L12 Ni₃Co by r2SCAN+rVV10 => net magnetization 1.05 Bohr magnetons per atom; vs experimental value: Co0.25Ni0.75 (alloy, fcc, Fm-3m): saturation moment per atom = 0.876 μB (298 K)
La₂Cr₄Si₃GeC₂ in I4mm, #107 by DFT (r2SCAN) (remark: doubtful: the cell and its end members may not have kept one structure) => enthalpy of mixing ΔH_mix from the P4/mmm end members LaCr₂Si₂C and LaCr₂Ge₂C -42.58 meV/atom
AcKSe₂ in R3̄m, #166 by TM => V/N 33.6 Å³ per atom
ZrTi₃Si₄ in Cm, #8, +1% axial strain in the [100] direction by hybrid DFT (HSE06) => V/N 15.4 Å³ per atom
LiZrPtIn in F4̄3m, #216, (001) plane strained biaxially by +2% by DD-PBE0 => calculated VBM–CBM gap 1.22 eV
Ba₃SrNb₂O₉ in P3̄m1, #164, -4.5% biaxial strain in (101̄0), no Poisson relaxation by SCAN0 => calculated direct band gap 5.716 eV
Sn₃PbSi₂ in Imm2, #44 by PBEsol+D3 => average DOS within approximately ±0.2 eV of the Fermi level 0.084 states/eV per atom
Ti₄ZnInN₂ in P6̄m2, #187 by DFT (r2SCAN) => lowest Γ-point phonon frequency excluding acoustic modes (imaginary reported as negative) 78.59 cm^-1
CrPb₂ in I4/mmm, #139 by LAK (remark: not the ground state) => average DOS within approximately ±0.2 eV of the Fermi level 0.538 states/eV per atom, mean carrier speed at the Fermi energy 7.439 10⁵ m/s, spin polarisation of the electronic states near the Fermi level 21.38 %, largest single-site spin moment (m_max) 4.017 μB
Mg3ZnSi4As8 in P1 by PET-MAD-S 1.6 (machine-learned potential) => arithmetic mean of the Voigt and Reuss shear moduli 33.52 GPa, modulus of elasticity (Hill average) 85.28 GPa, highest Gamma-point phonon wavenumber of the calculated cell 402.7 cm^-1, enthalpy of mixing ΔH_mix from the Pna21 end members MgSiAs₂ and ZnSiAs₂ 8.375 meV/atom, polycrystalline Poisson's ratio ν (Hill average) 0.272, longitudinal wave velocity of the polycrystalline aggregate 5.290 km/s
Co₂Zn₂Ge in P3̄m1, #164, -0.8% axial strain in the [112̄0] direction by MACE-MPA-0 (machine-learned potential) => V/N 13.8 Å³ per atom
MgTe in F4̄3m, #216, (001) plane strained biaxially by +2.4% by DFT (PBEsol) => calculated direct band gap 2.186 eV; vs experimental value: unstrained MgTe (F-43m): band gap = 3.6 eV
CaHgF₄ in P4/mmm, #123 by BLYP (remark: without LO-TO splitting) => highest phonon wavenumber at q = 0 (without LO–TO splitting) 382 cm^-1
Ba₄CaTe₅ in I4/mmm, #139 by DFT (r2SCAN) => heat of formation -2.04 eV per atom
CuAgGe2N2O2 in Pm by hybrid DFT (HSE06) (remark: doubtful: it includes the strain energy of another functional's geometry) => enthalpy of mixing ΔH_mix from the Pmc21 end members CuGeNO and AgGeNO -8.313 meV/atom
Ca₃Pb₆BiSb₂ in C2/m, #12 by DFT (PBEsol) => average DOS within approximately ±0.4 eV of the Fermi level 0.521 states/eV per atom, arithmetic mean of the Voigt and Reuss shear moduli 15.81 GPa, modulus of elasticity (Hill average) 42.64 GPa, polycrystalline Poisson's ratio ν (Hill average) 0.348, longitudinal wave velocity of the polycrystalline aggregate 2.775 km/s, aggregate shear-wave velocity VS 1.339 km/s
Cd₃Al₃Sb₃SO₂ in Cm, #8 by HSEsol => average DOS within approximately ±0.4 eV of the Fermi level 0.090 states/eV per atom
Ta₂W₂Ru in I4/mmm, #139 by MACE-MPA-0 (machine-learned potential) (remark: without LO-TO splitting) => highest phonon wavenumber at q = 0 (without LO–TO splitting) 179 cm^-1
Ag₇Cu in Fmmm, #69 by PET-OMAD-S (machine-learned potential) (remark: without LO-TO splitting) => highest phonon wavenumber at q = 0 (without LO–TO splitting) 187 cm^-1
sphalerite-type CdTe, (110) plane strained biaxially by +2% by DFT (PBEsol) => lowest Γ-point phonon frequency excluding acoustic modes (imaginary reported as negative) 133.3 cm^-1, lattice thermal conductivity at room temperature, averaged over x, y and z 6.187 W m⁻¹ K⁻¹, direction-averaged lattice contribution to the thermal conductivity at room temperature with every element isotopically pure 6.308 W m⁻¹ K⁻¹; vs experimental value: unstrained CdTe (F-43m): thermal conductivity = 0.06 W/(cm K) (300 K)
Sn₂PtS₃Se₃ in Cm, #8, at p = 3 GPa by r2SCAN+rVV10 (remark: without LO-TO splitting) => highest phonon wavenumber at q = 0 (without LO–TO splitting) 337 cm^-1
TaNb5 in Cmmm by DFT (PBEsol) => lowest Γ-point phonon frequency excluding acoustic modes (imaginary reported as negative) 120.4 cm^-1, electron-phonon interaction constant lambda 1.253, electronic MFP λe (T = 300 K) 2.570 nm
Mo₃N in R3̄c, #167 by HISS => calculated VBM–CBM gap 0.00 eV
Y₂Ni₂In in Immm, #71 by r2SCAN+rVV10 => calculated VBM–CBM gap 0.00 eV
Hf₃Pt₂SSe₉ in P3m1, #156, -0.5% axial strain in the [11̄00] direction by r2SCAN+rVV10 => lowest Γ-point phonon frequency excluding acoustic modes (imaginary reported as negative) 12.56 cm^-1
TiNi₆P₄ in P6̄m2, #187 by DFT (r2SCAN) => average DOS within approximately ±0.4 eV of the Fermi level 0.598 states/eV per atom
Cs₅AgBr₄ in I4/mmm, #139 by DFT (PBEsol) => incompressibility 11 GPa
Mg2Sn2GeO8 in C2 by DFT (PBEsol) => aggregate shear-wave velocity VS 3.223 km/s, θD from elastic constants 471.8 K
Pt₂CuAl in Cmmm, #65 by GAM => lowest Γ-point phonon frequency excluding acoustic modes (imaginary reported as negative) -25.85 cm^-1
CaBiBO₄ in C2/m, #12 by DFT (PBEsol) => relative permittivity εr (electronic contribution, averaged over directions) 4.356, directionally averaged long-wavelength refractive index 2.087
NaMgAsO₄ in I4̄, #82, at p = 10 GPa by DFT (PBEsol) => total (electronic + ionic) dielectric constant 5.2
InHCl₂ in R3̄m, #166 by DFT (r2SCAN) => heat of formation -0.70 eV per atom